Simulation summary

As measured, Na3VB6O13 (P212121) has a = 7.736, b = 10.188, c = 12.57 Å (273 K, diffraction, on the paper's own axes). We ran B3LYP on Na3VB6O13 (P212121) (remark: it relaxed far from the starting structure) and found that its unit-cell parameter a is 7.738 Å, its b lattice parameter is 10.329 Å and its lattice parameter c is 12.846 Å.
We ran vdW-DF2 on Fe₂Mo₃O₈ (P6₃mc) and found that its net spin moment is 0.0 Bohr magnetons per atom.
Measurements on CsI (Pm-3m) find a highest zone-centre phonon of 63.7 cm⁻¹ (give or take 1.7). We ran rVV10 on CsCl-type CsI (Pm-3m) (remark: without LO-TO splitting) and found that its ω_max(Γ) is 65 1/cm.
When Li₂B₄O₇ (I4₁cd) is calculated with HSEsol, the high-frequency dielectric constant is 2.47.
When Li₂In₂GeS₆ (Cc) is calculated with HSE, the ΔEf is -0.9 eV/atom.
We ran GGA-PBEsol on Ba3GeS5 (Pnma) and found that its ΔEf is -1.7 eV/atom.
In experiments on La2O2S (P-3m1), a = 4.04, c = 6.89 Å (Ce2O2S type). We ran HSE06+D3 on hexagonal La₂O₂S and found that its unit-cell parameter a is 4.002 Å and its lattice parameter c is 6.862 Å.
When NaCrSi2O6 (C2/c) is calculated with r²SCAN, the orientation-averaged shear modulus G is 80.5 GPa, the aggregate Poisson's ratio is 0.248, the second-order elastic constant C11 is 233 GPa, the second-order elastic constant C12 is 92.9 GPa, the second-order elastic constant C13 is 60.5 GPa and the second-order elastic constant C33 is 304 GPa.
We ran r2SCANh on Ba(IO₃)₂·H₂O (C2/c) and found that its theoretical electronic band gap is 5.1 eV.
When LiClO4 (Pnma) is calculated with optB88-vdW, the theoretical direct band gap is 5.83 eV.
In experiments on Ba2YInTe5 (Cmc21), the volume is 35.49 Å³/atom (153 K, diffraction). We ran HSE06+D3 on Ba₂YInTe₅ (Cmc2₁) and found that its atomic volume is 34 Å³ per atom.
Experimentally, V2O3 (R-3c) has a volume of 9.86 Å³/atom (diffraction). We ran revPBE+D3 on corundum-type V₂O₃ (R-3c) and found that its atomic volume is 10 Å³ per atom.
When CsInCl₃ (I4/m) is calculated with r2SCAN0, the ΔEf is -1.8 eV/atom.
In experiments on HgIn2Se4 (I-4), the band gap is 1.58 eV (experimental column of Table 2). We ran LC-ωPBE on HgIn₂Se₄ (I-4) (using the r2SCAN-rVV10 relaxed structure) and found that its theoretical direct band gap is 5.78 eV.
In experiments on TiAu2 (I4/mmm), a = 3.43 Å. We ran rVV10 on TiAu₂ (I4/mmm) and found that its unit-cell parameter a is 3.485 Å and its lattice parameter c is 8.719 Å.
Measurements on TaV2 (Fd-3m) find a = 7.16 Å (MgCu2 type, neutron diffraction). We ran vdW-DF2 on C15 TaV₂ and found that its unit-cell parameter a is 7.241 Å.